WHf2Se3Te3 (Cm), at 4 GPa by HISS -> D(E) averaged from about 0.2 eV below to about 0.2 eV above E_F 0.321 states/eV per atom
Nb2Mn3Mo (R-3m) by r2SCAN (remark: doubtful) -> D(E) averaged from about 0.2 eV below to about 0.2 eV above E_F 0.705 states/eV per atom, spin polarization P close to the Fermi level 32.99 %, maximum site-projected spin moment 2.279 μ_B
Ru7Co3 (P-6m2) by LDA -> D(E) averaged from about 0.2 eV below to about 0.2 eV above E_F 1.063 states/eV per atom, spin polarization P close to the Fermi level 0.89 %, maximum site-projected spin moment 0.878 μ_B
MgCoSn (P4/nmm) by PBEsol -> D(E) averaged from about 0.2 eV below to about 0.2 eV above E_F 0.727 states/eV per atom, spin polarization P close to the Fermi level 9.30 %, G_VRH 25.66 GPa, polycrystalline Young's modulus (Hill) 69.21 GPa, elastic constant C11 131.9 GPa, elastic constant C12 28.03 GPa
RuCu3Al5 (I-4m2), +2.4% uniaxial strain along [100] by PBEsol -> D(E) averaged from about 0.2 eV below to about 0.2 eV above E_F 0.485 states/eV per atom, energy difference ΔE with respect to the unstrained lattice 3.501 meV atom⁻¹, σ (uniaxial, tension positive) 3.168 GPa
Rh7In (Fm-3m) by HSE06 (remark: doubtful: the k-mesh, or the interpolation on it, may be too coarse) -> D(E) averaged from about 0.2 eV below to about 0.2 eV above E_F 0.801 states/eV per atom
TiVO4 (I-4m2), on the lattice of TiNbO4 by LDA -> D(E) averaged from about 0.2 eV below to about 0.2 eV above E_F 0.618 states/eV per atom, spin polarization P close to the Fermi level 95.44 %, maximum site-projected spin moment 0.976 μ_B
Ti3Cu4 (I4/mmm) by rMS-RPBEl -> D(E) averaged from about 0.2 eV below to about 0.2 eV above E_F 0.423 states/eV per atom, spin polarization P close to the Fermi level -2.98 %, maximum site-projected spin moment 0.349 μ_B; vs experiment: ordered moment 0.17 μB (single crystal, for Ti, 5 K, single-crystal neutron diffraction)